{"compound": "TaMnB2", "space_group": "Amm2", "method": "DFT-PBEsol", "N(E) within ~0.2 eV of EF [states/eV per atom]": 0.535, "⟨vF⟩ [10⁵ m/s]": 3.068, "spin polarization near the Fermi level [%]": 34.70, "largest local spin magnetic moment μ_spin [μB]": 1.684}
{"compound": "Cd2BeSe3", "space_group": "P3m1", "method": "PET-OMAD-S (machine-learned potential)", "incompressibility [GPa]": 56}
{"compound": "Ni3Fe", "space_group": "Fm-3m", "method": "DFT-PBE", "D_calc [g/cm3]": 8.597, "avg. NN distance rNN [Å]": 2.441, "lattice parameter a [Å]": 5.638, "avg. NN distance at the Fe site (8 neighbors) [Å]": 2.441}
{"compound": "TaC (tantalum carbide)", "space_group": "P-62m", "system": "at the lattice parameters of TaN", "method": "r2SCAN+SOC", "N(E) within ~0.2 eV of EF [states/eV per atom]": 0.553}
{"compound": "NbMoSSe3", "space_group": "P3m1", "method": "PBE+D3(BJ)", "volume per atom [Å3/atom]": 20}
{"compound": "SrSnO3 (strontium stannate)", "space_group": "P4/mbm", "system": "-2.25% (001) biaxial strain", "method": "HSE06@PBE", "computed Eg [eV]": 3.3, "measured": "unstrained SrSnO3 (Pnma): band gap = 3.9 eV (powder, 295 K, UV-Vis-NIR reflectance)"}
{"compound": "MoRe2O9", "space_group": "P4/mmm", "system": "(100) plane strained biaxially by +2%, remaining dimensions unchanged", "method": "DFT-PBEsol", "avg. NN distance rNN [Å]": 1.898, "shortest Mo nearest-neighbour distance [Å]": 1.886, "maximum first-shell Mo–neighbour separation r_max [Å]": 1.967}
{"compound": "hexagonal lutetium disilicide", "system": "+1.5% (0001) biaxial strain", "method": "DFT-PBE", "min. optical phonon freq. at Γ (imag. as negative) [1/cm]": 149.7}
{"compound": "InSbSTe2", "system": "2D form, at the lattice parameters of BiSbSTe2", "method": "DFT-PBE", "remark": "without LO-TO splitting", "highest optical phonon frequency at Γ [1/cm]": 216}
{"compound": "Sn4Ge7Si", "space_group": "P3m1", "method": "DFT-r2SCAN", "computed Eg [eV]": 0.0}
{"compound": "VNiSi", "space_group": "F-43m", "method": "DFT-r2SCAN", "N(E) within ~0.2 eV of EF [states/eV per atom]": 1.121, "⟨vF⟩ [10⁵ m/s]": 1.487, "spin polarization near the Fermi level [%]": 96.94, "largest local spin magnetic moment μ_spin [μB]": 0.981}
{"compound": "WMo2NbSe8", "space_group": "P-6m2", "method": "PBE+D3(BJ)", "E_form [eV atom⁻¹]": -0.7}